Calculated properties

r²SCAN run on ZrNbAl4 [F-43m] (remark: without LO-TO splitting) finished: highest-frequency Γ mode without LO–TO splitting = 524 cm-1
HSE run on Pt1 Y3 Zn2 [P4/mmm] finished: heat of formation = -0.72 eV/atom
HSE run on C1 In1 Ti3 [Cmmm] finished: density of states N(E) averaged over approximately E_F ± 0.2 eV = 0.386 states/eV per atom
GGA-PBEsol run on Hf1 N2 Sc2 [R-3m] finished: VRH Poisson's ratio = 0.334
vdW-DF3-opt1 run on Ga1 In1 S1 Se1 [R3m], -3% biaxial strain in the (0001) plane, other dimensions held finished: strain energy = 17.15 meV atom⁻¹, average of the two in-plane principal stresses (tension taken as positive) = -3.724 GPa
GAM run on Na1 Ni1 O2 [P2₁/c], +1.5% shear strain between [100] and [010] finished: density of states N(E) averaged over approximately E_F ± 0.2 eV = 0.220 states/eV per atom, spin polarisation in the vicinity of the Fermi level = 99.27 %, largest on-site spin moment = 0.702 μ_B [measured: unstrained Na1 Ni1 O2 (monoclinic Jahn-Teller distorted layered structure, C2/m): ordered moment = 1 μB (powder, for Ni, neutron diffraction)]
LDA run on Ag1 Ga2 P1 Te2 [I-4m2] (remark: without LO-TO splitting) finished: highest-frequency Γ mode without LO–TO splitting = 330 cm-1
MGGAC run on Au2 Cu1 In1 [P4/mmm], on the lattice of PdAu2In finished: theoretical band gap = 0.00 eV
AM05 run on In1 Rh1 Te2 [R-3m] finished: cell volume per atom = 29.0 Å3/atom
CHGNet 0.3.0+D3(BJ) (machine-learned potential) run on In1 Te1 [R3m] (remark: doubtful: it relaxed to a cell whose proportions differ from the given one's by over 8%) finished: cell volume per atom = 35.0 Å3/atom [measured: In1 Te1 (Fm-3m): volume = 29.22 Å³/atom (diffraction)]
r2SCAN+rVV10 run on Al1 Co2 Mn1 [Fm-3m] finished: density of states N(E) averaged over approximately E_F ± 0.2 eV = 0.554 states/eV per atom, ⟨v_F⟩ = 1.893 10⁵ m/s, spin polarisation in the vicinity of the Fermi level = 34.39 %, largest on-site spin moment = 2.894 μ_B
GGA-PBEsol run on Al4 Fe5 Si1 [P4/mmm], -3% biaxial strain in the (110) plane finished: cell volume per atom = 10.7 Å3/atom
OFR2 run on La1 Sr4 [R-3m] finished: theoretical band gap = 0.00 eV
MACE-MPA-0 (machine-learned potential) run on CrRh4 [I4/mmm] finished: min. optical phonon freq. at Γ (imag. as negative) = 105.4 cm-1
GGA-PBEsol run on Cu2 Li1 S1 Se3 V1 [Cm] (remark: doubtful) finished: hole eff. mass (directional harmonic avg.) = 0.629 m0
r2SCAN+D3(BJ) run on Ga1 O4 Rb2 Sc1 [P2/m] finished: cell volume per atom = 13.7 Å3/atom
GGA-PBEsol run on Ba1 Cs1 Sb1 [P4/nmm] finished: heat of formation = -0.77 eV/atom
r²SCAN run on NbIr7 [Fm-3m] finished: mass density = 20.57 g/cm^3, ⟨d_NN⟩ = 2.738 Å, unit cell dimension a = 7.745 Å, mean distance d_avg of the 12 nearest atoms from the Nb site = 2.738 Å
r²SCAN run on Au1 Hf1 Zn1 [P-6m2] finished: electron-phonon resistivity at 300 K = 39.1 uOhm cm
r²SCAN run on C1 Ir1 Sr2 Zn1 [P4/mmm], on the lattice of Sr2IrAuC finished: ⟨d_NN⟩ = 2.535 Å, mean distance d_avg of the 8 nearest atoms from the Zn site = 3.348 Å
PET-OMat-S (machine-learned potential) run on Mo2 Rh1 Ti2 [I4/mmm] finished: min. optical phonon freq. at Γ (imag. as negative) = 119.1 cm-1
r²SCAN run on Mg1 S2 Te1 Zn2 [P3m1] finished: hole eff. mass (directional harmonic avg.) = 0.316 m0
Stillinger-Weber (force field) run on Hg2 S1 Te3 Zn2 [R3m] finished: second-order elastic constant C44 = 17.57 GPa, VRH Poisson's ratio = 0.342, longitudinal sound velocity v_l (polycrystalline) = 3.321 km/s, S-wave velocity of the polycrystalline material = 1.627 km/s, Debye temperature from elastic constants = 177.8 K
GGA-PBEsol run on Ga3PAsSb [Cm] finished: min. optical phonon freq. at Γ (imag. as negative) = 40.43 cm-1
HSE12s run on In3 Nb1 [Fmmm] finished: theoretical band gap = 0.00 eV
GGA-PBEsol run on beta-HfMo₂O₈ [C2/c], +3% uniaxial strain along [100] finished: min. optical phonon freq. at Γ (imag. as negative) = 60.74 cm-1
PET-OMat-S (machine-learned potential) run on Ge2 Hf1 La2 Zr1 [Immm] finished: cell volume per atom = 25.4 Å3/atom
HSE run on As1 Li2 P1 Sr2 [P-6m2] finished: theoretical band gap = 1.98 eV
r²SCAN run on Ag1 Au2 In2 Sn1 [P-4m2], -2.25% biaxial strain in the (001) plane, other dimensions held finished: min. optical phonon freq. at Γ (imag. as negative) = 38.25 cm-1
PET-MAD-S 1.6+D3(BJ) (machine-learned potential) run on SrRu2O6 [P-31m] finished: cell volume per atom = 13.4 Å3/atom
GGA-PBEsol run on wolframite NiWO₄, -1% biaxial strain in the (001) plane (remark: not the ground state) finished: theoretical band gap = 0.25 eV [measured: unstrained NiWO4 (monoclinic wolframite, P2/c): band gap = 3.0 eV (powder, 300 K, optical absorption)]
r²SCAN run on Ba1 O8 S2 Zn1 [R-3] finished: electron band mass = 0.53 m0